{"formula": "ordered Mg0.25Zn0.75S", "sg": "P-43m", "xc": "DFT-PBE", "frequency of the highest optical mode at Γ in the computed cell [1/cm]": 349.2, "ZnS–MgS mixing energy (F-43m endmembers as reference) [meV/atom]": 8.348}
{"formula": "TiSiCO6", "sg": "P2", "xc": "DFT-PBEsol", "enthalpy of formation [eV per atom]": -2.27}
{"formula": "SnPtSe4 (110)", "sg": "Imma", "case": "t_film = 5.4 Å", "xc": "DFT-PBE", "surface energy γ [J/m²]": 0.38}
{"formula": "Mg4MnO5", "sg": "R-3m", "case": "neutral Mg vacancy (site 1 of 2), 40-atom host supercell, chemical potentials taken from the elemental phases", "xc": "DFT (LDA)", "remark": "doubtful: it includes the strain energy of another functional's geometry", "formation enthalpy [eV]": 4.02}
{"formula": "SnSi2O6", "sg": "C2", "xc": "DFT (LDA)", "reciprocal of the direction-averaged inverse hole effective mass [m_0]": 2.916}
{"formula": "GaAl2BN4", "sg": "Fmm2", "case": "neutral B-on-Ga antisite, 32 atoms per supercell", "xc": "DFT-PBE", "mean outward displacement of first-shell atoms from the defect site [angstrom]": -0.278, "maximum change in position of a host atom [angstrom]": 0.455}
{"formula": "SnGeSe2", "sg": "Pmc21", "case": "sheet, 2 layers", "xc": "PBE0@PBE", "remark": "doubtful", "IP [eV]": 4.56}
{"formula": "Li6MnCl8", "sg": "Fm-3m", "xc": "r2SCAN+rVV10", "remark": "doubtful", "reciprocal of the direction-averaged inverse hole effective mass [m_0]": 1.913}
{"formula": "LuScPt2Bi2", "sg": "R3m", "xc": "PET-OMAD-S (machine-learned potential)", "elastic stiffness coefficient c44 [GPa]": 43.44, "Poisson's ratio (Hill)": 0.303, "longitudinal sound speed in the polycrystalline material [km/s]": 3.601, "polycrystalline transverse sound velocity [km/s]": 1.915, "Debye temperature derived from elastic moduli [K]": 223.8}
{"formula": "Mo2SSe3", "sg": "P2/m", "xc": "DFT (LDA)", "calculated band-gap energy [eV]": 0.72}
{"formula": "Ga2TeSe", "sg": "R3m", "case": "sheet, 1 layer", "experimental value": "GaTe0.5Se0.5 (alloy, monoclinic, C2/m): band gap 1.8 eV (nanostructure, photoluminescence)", "xc": "SCAN", "calculated minimum direct band gap [eV]": 1.534}
{"formula": "Mg2SnZn9O12", "sg": "P31m", "xc": "HSE06@PBE", "calculated band-gap energy [eV]": 1.16}
{"formula": "SnGeO4", "sg": "P21/c", "case": "(001) surface, 10.2 Å film", "xc": "DFT (LDA)", "conduction band minimum below the vacuum level [eV]": 6.63}
{"formula": "C14 Mg2Y", "sg": "P63/mmc", "case": "Sr substituting for Y, 8.33% Sr", "xc": "DFT-PBEsol", "length of lattice vector a [angstrom]": 6.031, "c lattice constant [angstrom]": 9.797, "avg. dopant–NN distance (16 neighbors) [angstrom]": 3.624, "ΔV/V (per-atom volumes) [%]": 1.492}
{"formula": "CaCu5-type YNi5", "experimental value": "formation enthalpy -204 kJ/mol (298 K, aluminium solution calorimetry)", "xc": "MACE-MPA-0 (machine-learned potential)", "enthalpy of formation [eV per atom]": -0.32}
{"formula": "SrPbHfRuO6", "sg": "Pmmm", "xc": "MACE-MPA-0 (machine-learned potential)", "atomic volume [Å3/atom]": 13.5}
{"formula": "ordered Ge0.5Si0.5O2 (010)", "sg": "Cmmm", "case": "t_film = 15.3 Å", "xc": "SevenNet-0 (machine-learned potential)", "surface energy γ [J/m²]": 0.96}
{"formula": "Na4Zn2SnGeO8", "sg": "P-1", "xc": "DFT (LDA)", "Na2ZnGeO4–Na2ZnSnO4 mixing energy (C2/m endmembers as reference) [meV/atom]": 6.152}
{"formula": "TaAs (100)", "sg": "I4_1md", "case": "t_film = 3.4 Å", "xc": "DFT-PBE", "conduction band minimum below the vacuum level [eV]": 4.78}
{"formula": "NbSn2S6", "sg": "P-3m1", "case": "Se substituting for S (site 1 of 3), 1 in 24", "xc": "rVV10", "substitutional energy [eV]": 0.43}
{"formula": "TiTaN2 (10-10)", "sg": "P-3m1", "case": "t_film = 5.1 Å", "xc": "r2SCAN+SOC", "remark": "doubtful: it includes the strain energy of another functional's geometry", "surface energy γ [J/m²]": 1.99}
{"formula": "HfZr2TiN2", "sg": "Amm2", "xc": "DFT-PBE", "D(E) averaged from about 0.2 eV below to about 0.2 eV above EF [states/eV per atom]": 0.504}
{"formula": "BN", "sg": "Fmm2", "case": "neutral N vacancy, 24-atom cell", "xc": "rev-vdW-DF2", "mean outward displacement of first-shell atoms from the defect site [angstrom]": -0.094, "maximum change in position of a host atom [angstrom]": 0.113}
{"formula": "Mo3CrN4", "sg": "P-3m1", "xc": "DFT-PBEsol", "length of lattice vector a [angstrom]": 2.810, "c lattice constant [angstrom]": 10.96}